Task: estimate the PET-MAD-S 1.6 (machine-learned potential) result for H6Sn2Zn (space group #139).
Answer: volume per atom 11 Å³/atom

Task: estimate the PBEsol result for ordered Ge0.5Si0.5O2 (space group #14).
Answer: volume per atom 9 Å³/atom

Task: estimate the PBE result for HfSiSm (space group #139) (at 4 GPa).
Answer: volume per atom 23 Å³/atom

Q: What does PBE give for GeTlY (space group #63)?
A: The volume per atom is 24 Å³/atom.

Task: estimate the PBEsol result for Li2NbO6Ta (space group #146) (-2.4% uniaxial strain along [11-20]).
Answer: volume per atom 10 Å³/atom

Q: What does vdW-DF2 give for BiGa2Sb (space group #99) (at 6 GPa) (remark: doubtful: it relaxed to a cell whose proportions differ from the given one's by over 8%)?
A: The volume per atom is 27 Å³/atom.

Q: What does PET-MAD-S 1.6 (machine-learned potential) give for AsCs2I6Li (space group #123)?
A: The volume per atom is 40 Å³/atom.

Q: What does PBEsol give for Co3RuSi4 (space group #146) (-0.5% uniaxial strain along [1-100])?
A: The volume per atom is 11 Å³/atom.

Q: What does PET-MAD-S 1.6 (machine-learned potential) give for 2H-carborundum (space group #186) (+2.4% uniaxial strain along [1-100])?
A: The volume per atom is 11 Å³/atom.
Measurements on unstrained SiC (P63mc) find a volume of 10.34 Å³/atom (diffraction).

Q: What does r2SCAN give for rock-salt niobium(III) nitride?
A: The volume per atom is 11 Å³/atom.
As measured, it has a volume of 10.50 Å³/atom (diffraction).

Q: What does PBEsol give for BaHfO7Ti2 (space group #74)?
A: The volume per atom is 12 Å³/atom.

Task: estimate the CHGNet 0.3.0 (machine-learned potential) result for tetragonal zirconium(IV) oxide (+1% uniaxial strain along [001]).
Answer: volume per atom 12 Å³/atom
Experiment gives unstrained ZrO2 (P42/nmc) a volume of 11.13 Å³/atom (diffraction).